compound	space group	case	method	remark	result	experiment
MoZrTi$_2$C$_4$	R3m	$\mathrm{Sc_{Zr}}$, 1 in 4	DFT-HSE06	-	electronic density of states near the Fermi level (within about 0.4 eV) 0.171 states/eV per atom	-
MgCa$_2$Sr$_2$	I4/mmm	(100) face, 6.2 Å film	DFT-HSE06	-	work function φ 2.92 eV	-
Al$_2$Ga$_3$In$_3$Sb$_8$	Cm	$\mathrm{Pb_{Ga}}$ (site 1 of 3), 1 in 9	optB86b-vdW	doubtful: it includes the strain energy of another functional's geometry	substitutional energy 0.81 eV	-
Ni$_5$GeSi	P4/mmm	$\mathrm{Bi_{Ge}}$, 1 in 4	DFT-HSE06	-	electronic density of states near the Fermi level (within about 0.4 eV) 0.199 states/eV per atom	-
ThAsS	P4/nmm	-	DFT-r2SCAN	-	a-axis lattice constant 4.036 angstrom; cell length c 8.331 angstrom; D$_{calc}$ 8.297 g/cm3; mean distance to the closest neighbouring atom 2.920 angstrom; separation of the closest pair of atoms 2.854 angstrom	-
Pt$_5$Pd$_3$Cr$_2$	Pm	-	DFT-PBEsol	not the ground state	electronic density of states near the Fermi level (within about 0.4 eV) 1.311 states/eV per atom; electron spin polarization in an energy window around E$_F$ 22.27 %; VRH shear modulus G 88.38 GPa; Young's modulus (Voigt–Reuss–Hill average) 228.2 GPa; maximum phonon frequency at Γ (simulation cell) 209.8 cm-1; maximum spin magnetic moment on a single atom 2.352 Bohr magnetons	-
2H-Au	-	(11$\bar{2}$0) face, 4.3 Å film	DFT (LDA)	doubtful: the k-mesh, or the interpolation on it, may be too coarse	work function φ 5.58 eV	Au (phase not stated): work function 5.1 eV (typical value, very clean surface)
Sn$_4$AsSeS$_2$	P2/m	neutral $\mathrm{As_{Se}}$, 32-atom cell, from the pure elements	DFT-r2SCAN	-	defect formation enthalpy ΔH$_f$ 0.75 eV	-
Al$_6$PAs$_5$	C2	(100) face, 6.0 Å film	DFT-HSE06	-	E$_{surf}$ 0.88 J/m^2	-
In$_2$Li$_2$STe$_3$	C2	$\mathrm{Sb_{Te}}$ (site 1 of 2), 1 in 12	HISS	-	calculated highest occupied to lowest unoccupied eigenvalue gap 1.316 eV; total magnetization of the cell 1 Bohr magnetons; maximum spin magnetic moment on a single atom 0.422 Bohr magnetons	-
ZrRhAl2	P4/mmm	Ga substituting for Al, 1 in 16	DFT-HSE06	-	electronic density of states near the Fermi level (within about 0.4 eV) 0.437 states/eV per atom	-
Ba$_2$SiO$_2$S$_2$	P2$_1$/m	-	DFT-HSE06	-	calculated lowest direct bandgap 4.454 eV	-
Al$_5$Co$_6$Ta	Cmmm	(010) face, 18.3 Å film	DFT-HSE06	-	calculated band gap 0.00 eV	-
Ga$_3$V$_5$	I$\bar{4}$m2	(100) face, 5.5 Å film	DFT-PBEsol	-	E$_{surf}$ 2.42 J/m^2	-
CuAgLiPS$_4$	Aem2	-	PET-OMat-S+D3(BJ) (machine-learned potential)	-	VRH shear modulus G 16.30 GPa; Young's modulus (Voigt–Reuss–Hill average) 44.85 GPa; maximum phonon frequency at Γ (simulation cell) 521.1 cm-1; enthalpy of mixing ΔH$_{mix}$ from the Aem2 end members Ag$_2$CuPS$_4$ and Li$_2$CuPS$_4$ 5.580 meV atom⁻¹; isotropic Poisson ratio (VRH) 0.376; v$_L$ (polycrystal) 4.681 km s⁻¹	-
Ba$_4$P$_2$S	I4$_1$/amd	neutral $\mathrm{V_{Ba}}$, 28-atom cell	DFT-PBEsol	doubtful: differences from other cells or methods may come from unequal k-meshes, smearings or other settings	maximum spin magnetic moment on a single atom 0.427 Bohr magnetons	-
AlIn$_5$As$_4$P$_2$	P1	-	DFT-HSE06	-	enthalpy of mixing ΔH$_{mix}$ from the R3 end members In$_5$AlAs$_6$ and In$_5$AlP$_6$ 4.068 meV atom⁻¹	-
CuGdGe	P6$_3$/mmc	-	SOGGA	-	electronic density of states near the Fermi level (within about 0.2 eV) 0.290 states/eV per atom; electron spin polarization in an energy window around E$_F$ 52.19 %; maximum spin magnetic moment on a single atom 6.813 Bohr magnetons	-
Ni$_3$PdPt	C2/m	neutral $\mathrm{V_{Ni}}$ (next to 7 Ni, 2 Pd and 3 Pt), 30-atom cell	DFT-r2SCAN	-	mean outward relaxation of the nearest neighbours around the defect -0.020 angstrom; largest displacement of a host atom 0.061 angstrom	-
Fe4CoSi	-	(101) film, about 11 Å thick (on the ordered crystal's own axes)	DFT-PBEsol	-	work function φ 4.21 eV	-
hexagonal Gd$_2$O$_2$S	-	-	DFT-r2SCAN	-	maximum spin magnetic moment on a single atom 6.923 Bohr magnetons	ordered moment 6.78 μB (powder, for Gd, 1.8 K, magnetisation plateau above 12 T)
Al$_8$WHf$_3$	Cm	neutral $\mathrm{V_{Hf}}$ (next to 12 Al, 1 Hf and 3 W), 36-atom cell, from the pure elements	PET-OMat-S (machine-learned potential)	-	defect formation enthalpy ΔH$_f$ 2.46 eV	-
ordered Hg$_{0.125}$Zn$_{0.875}$S	P3m1	-	DFT-HSE06	-	calculated largest energy gap near the Fermi level 2.039 eV; calculated highest occupied to lowest unoccupied eigenvalue gap 2.039 eV	-
InRuMg$_2$	P6$_3$/mmc	-	r2SCAN+rVV10	-	electronic density of states near the Fermi level (within about 0.4 eV) 0.503 states/eV per atom	-
Cu$_4$MgP$_2$	P4$_2$/mnm	(001) face, 3.7 Å film	DFT-PBEsol	-	work function φ 4.14 eV	-
Hf3Co8Cu	R3m	-	DFT-PBEsol	-	electronic density of states near the Fermi level (within about 0.4 eV) 1.254 states/eV per atom; electron spin polarization in an energy window around E$_F$ -34.53 %; maximum spin magnetic moment on a single atom 0.916 Bohr magnetons	-
CuCoRu	P$\bar{3}$m1	(10$\bar{1}$0) face, 6.7 Å film	DFT-PBEsol	-	work function φ 4.73 eV	-
Mn$_3$V$_2$Ta	P4/mmm	(110) face, 8.2 Å film	DFT-PBEsol	doubtful	net magnetic moment μ 0.22 μ_B/atom	-
CdSn3Se4	P4/mmm	-	DFT-PBEsol	-	electronic density of states near the Fermi level (within about 0.2 eV) 0.122 states/eV per atom; VRH shear modulus G 27.54 GPa; Young's modulus (Voigt–Reuss–Hill average) 71.26 GPa; elastic stiffness c11 91.53 GPa; elastic stiffness c12 56.95 GPa; elastic stiffness c13 20.73 GPa	-
Cd$_2$Rb$_2$OSe$_2$	C2/m	neutral $\mathrm{V_{O}}$, 28-atom cell	DFT-r2SCAN	-	calculated largest energy gap near the Fermi level 2.046 eV; calculated highest occupied to lowest unoccupied eigenvalue gap 2.046 eV	-
AlIr$_2$TiY	I$\bar{4}$m2	neutral $\mathrm{V_{Ir}}$, 25-atom cell, from the pure elements	DFT-PBEsol	-	defect formation enthalpy ΔH$_f$ 2.91 eV	-
Ge2TeSSe2	P21	-	rev-vdW-DF2	-	average distance between S and its 2 nearest neighbours 2.267 angstrom; average distance between Te and its 2 nearest neighbours 2.606 angstrom	-